Calculated properties

Formula  Space group  System  experimental value  Functional  Remark  Result
Pd2B  Pnnm  -  volume 12.47 Å³/atom (diffraction)  DFT-PBEsol  -  V/N 12.4 Å3/atom
Zr2Si  I4/mmm  -  Zr2Si (I4/mcm): formation enthalpy -208.36 kJ/mol, or -0.71985 eV/atom (298 K)  r2SCAN+SOC  -  E_form -0.74 eV per atom
Mg4RhNi  P4/mmm  -  -  DFT-PBEsol  -  C44 60.82 GPa; Poisson's ratio ν_H in the Hill approximation 0.230; v_L (polycrystal) 5.344 km s⁻¹; polycrystalline transverse sound velocity 3.164 km s⁻¹; Debye temperature from elastic constants 409.0 K
YNi4As2  P42/mnm  neutral As vacancy, 28-atom cell  -  DFT (r2SCAN)  -  mean outward displacement of first-shell atoms from the defect site -0.008 Å; maximum atomic displacement in the host lattice 0.402 Å
LiLuPdGe  F-43m  -  -  hybrid DFT (HSE06)  -  calculated max. energy gap near E_F 0.582 eV; calculated gap between the highest occupied and lowest unoccupied levels 0.582 eV
Au2Ag12In5  -  slab cut parallel to the (100) plane, about 13 Å thick (on the ordered crystal's own axes)  -  hybrid DFT (HSE06)  -  electronic density of states near the Fermi level (within about 0.2 eV) 0.300 states/eV per atom
NiPt7Al4  Pm  -  -  vdW-DF2  -  electronic density of states near the Fermi level (within about 0.4 eV) 0.414 states/eV per atom
Al3GaAs3Sb  Cm  -  -  DFT-PBEsol  -  electron effective mass m* 0.12 mₑ
YZr5Ti6Ir6  P-1  close pair  -  hybrid DFT (HSE06)  doubtful: it includes the strain energy of another functional's geometry  E(pair) − E(isolated defects) -0.068 eV
WPt2  Immm  Pb_W, 1 in 9  -  r2SCAN+rVV10  -  substitution energy 2.14 eV
WVO4  Pmn2_1  -  -  MVS  -  total magnetic moment per atom 0.36 μ_B/atom
TaW2MoN4  P-6m2  -  -  DFT-PBEsol  -  C33 801.2 GPa; C44 251.2 GPa; Poisson's ratio ν_H in the Hill approximation 0.249; v_L (polycrystal) 6.986 km s⁻¹; polycrystalline transverse sound velocity 4.038 km s⁻¹; Debye temperature from elastic constants 617.8 K